Within WC, a neutral Sb monovacancy in BiSbSc2Ti2 in I4mm (30-atom cell) is found to have an electronic DOS in a window of about ±0.4 eV centered on the Fermi energy of 1.238 states/eV per atom.
Ta substituting for Zr in Ag2Rb2S2Se2Zr in C2 (1 in 4) was studied in HSE (remark: doubtful: it includes the strain energy of another functional's geometry), where its substitution energy equals 3.02 eV.
Within DFT-LDA, AgScSeSrTe2 in Cmcm is found to have a calculated min. direct gap of 0.648 eV.
α-I2Zr was studied in r2SCAN+D3(BJ), where its calculated min. direct gap equals 0.401 eV. In experiments on it, the band gap is 0.1 eV (α (β-MoTe2 type), approximate, electrical).
Within MACE-MPA-0+D3(BJ) (machine-learned potential), orthorhombic perovskite CdO3Sn is found to have a formation enthalpy of -1.66 eV/atom.
Within GGA-PBEsol, Ag2AuIn(100) in I-4m2 (4.2 Å film) is found to have a work function of 4.44 eV.
Within HSE, NbNi4P2(001) in P4_2/mnm (5.3 Å film) (remark: doubtful: it includes the strain energy of another functional's geometry) is found to have an E_surf of 2.15 J/m².
Within HSE, C3Ta2Y2(001) in C2/m (5.4 Å film) is found to have a work function of 3.90 eV.
Sb substituting for As (site 5 of 5) in Al3As5In5P3 in Pm (1 in 10) was studied in r²SCAN, where its substitution energy equals 0.73 eV.
Within r²SCAN, Mg substituting for Ti (site 1 of 2) in AlC2CrTi4 in P-6m2 (6.25% Mg) is found to have an a-axis length of 3.039 angstrom, a lattice constant c of 13.80 angstrom, a ⟨d_NN⟩ (dopant site, 3-fold coordination) of 2.230 angstrom and a ΔV_atom/V_atom of 0.956 %.
Within HSE06+D3(BJ), vanadium substituting for W (site 2 of 3) in ReS2Se6W3 in Pm (1 in 6) is found to have an electronic DOS in a window of about ±0.4 eV centered on the Fermi energy of 0.176 states/eV per atom.
MoNb5(110) in P4/mmm (9.2 Å film) was studied in r2SCAN+SOC, where its calculated electronic band gap equals 0.00 eV.
Within mTASK, K substituting for Ba in Ba2O6SnTi in Fm-3m (1 in 8) is found to have a calculated width of the largest electronic gap close to E_F of 4.120 eV and a calculated ε(lowest unoccupied) − ε(highest occupied) of 0.000 eV.
Within GGA-PBEsol, a (001) film of Hf2IrPd (about 9 Å thick (on the ordered crystal's own axes), with Co for the outermost Ir) is found to have an electronic DOS in a window of about ±0.2 eV centered on the Fermi energy of 0.751 states/eV per atom.
A (11-20) film of Ta4SnC2P (about 8 Å thick (on the ordered crystal's own axes), with Al for the outermost Sn) was studied in HSE, where its calculated electronic band gap equals 0.00 eV.
AlCoMn2Sc2 in C2/m was studied in optB86b-vdW (remark: doubtful: it includes the strain energy of another functional's geometry), where its formation enthalpy equals -0.30 eV/atom.
NbO4Zr(110) in I4_1md (7.2 Å film) was studied in PBEsol+DMFT, where its largest long-lived d-shell local moment in the paramagnetic state equals 0.648 μ_B, its largest instantaneous d-electron local moment equals 1.527 μ_B and its effective mass enhancement equals 1.469.
The (010) surface of MnOF2 in P21/c (4.9 Å film) was studied in HSE, where its largest local magnetic moment (spin contribution) equals 4.084 μ_B.
Within HSE, Pb2Pd in I4/mcm is found to have a volume per atom of 23.5 Å^3/atom. Experiment gives it a volume of 22.95 Å³/atom (diffraction).
Within GGA-PBEsol, Mo substituting for W (site 2 of 2) in IrRh2W in Amm2 (1 in 8) is found to have a substitution energy of 0.10 eV.
IrOTi3(110) in Cmcm (5.7 Å film) was studied in r²SCAN (remark: doubtful: the cells may differ in a second way, such as a distortion that only some of them made, so their differences needn't come from the stated change), where its E_surf equals 1.97 J/m².
GeIn2Te in I-42d was studied in r²SCAN, where its formation enthalpy equals -0.25 eV/atom.
Within GGA-PBEsol, InLa8Mg2(001) in C2/m (22.8 Å film) is found to have an E_surf of 0.95 J/m².
Within r²SCAN, PdV5 in Cmmm is found to have an electronic DOS in a window of about ±0.4 eV centered on the Fermi energy of 0.986 states/eV per atom.